DFT results

formula, space group, case, functional, remark, highest phonon wavenumber at q = 0 (without LO–TO splitting) [cm⁻¹], experimental value
tetragonal Nb3Au2, I4/mmm, -1.5% strain applied along the [100] axis, PET-OMat-S (machine-learned potential), without LO-TO splitting, 232, -
HfPt3S8, P-3m1, "+3% biaxial strain in the (0001) plane, other dimensions held", HSE06+D3(BJ), without LO-TO splitting, 352, -
trigonal YScAu2Ge2, P3m1, "+1.6% biaxial strain in (0001), no Poisson relaxation", PBEsol, without LO-TO splitting, 226, -
tetragonal MgAg2SnTe4, I-4, -1.2% strain applied along the [100] axis, PBEsol, without LO-TO splitting, 247, -
tetragonal ordered ZnGe0.5Si0.5N2, I-4, -, GAM, without LO-TO splitting, 787, -
Ga4AlN5, I-4, -, HSE06, without LO-TO splitting, 717, -
monoclinic K3In2I5, C2/m, cell parameters taken from Tl3In2I5, PBEsol, without LO-TO splitting, 126, -
orthorhombic CaMgLa2, Pmm2, -, PBEsol, without LO-TO splitting, 187, -
rhombohedral GeBi2Te4, R-3m, -1% strain applied along the [0001] axis, rVV10, without LO-TO splitting, 139, "unstrained GeBi2Te4 (R-3m): highest zone-centre phonon 152 cm⁻¹ (single crystal, 300 K, Raman scattering)"
rhombohedral scandium(III) telluride, R-3, -, r2SCAN, without LO-TO splitting, 274, -
tetragonal Nb2Ru, I4/mcm, cell parameters taken from Nb2Fe, MACE-MPA-0 (machine-learned potential), without LO-TO splitting, 326, -
Zn2Mg2SeTe3, R3m, -, PET-OMat-S (machine-learned potential), without LO-TO splitting, 281, -
hexagonal Hf3ZnAl3Si2, P-62m, -, PBEsol, without LO-TO splitting, 376, -
orthorhombic Co2Sn3Pb, Fmm2, -, PBEsol, without LO-TO splitting, 212, -
rhombohedral ordered PbSe0.5Te0.5, R-3m, -, r2SCAN, without LO-TO splitting, 140, -
orthorhombic ordered Ta0.25Nb0.75VAl, Pmm2, ε_biax = +1% in the (001) plane, r2SCAN, without LO-TO splitting, 509, -
hexagonal KLuO2, P63/mmc, [1-100]–[11-20] shear strain: +4.5%, MACE-MPA-0 (machine-learned potential), without LO-TO splitting, 518, -
trigonal ordered In0.25Ga0.75P, P3m1, -, r2SCAN, without LO-TO splitting, 384, -
trigonal La3YAl8, P3m1, -, PBEsol, without LO-TO splitting, 337, -
orthorhombic FeRu3Ga12, Amm2, -, HISS, without LO-TO splitting, 339, -
AuCd-type MoIr, -, ε_biax = +2% in the (001) plane, vdW-DF2, "doubtful: differences from other cells or methods may come from unequal k-meshes, smearings or other settings; without LO-TO splitting", 192, -
orthorhombic ZnPt2In, Pmm2, cell parameters taken from MgPt2In, PBEsol, without LO-TO splitting, 172, -
monoclinic ordered In0.25Ga0.75Sb, Cm, -, r2SCAN, without LO-TO splitting, 217, -
orthorhombic La2CuSi, Pmmm, -, HSE06, without LO-TO splitting, 229, -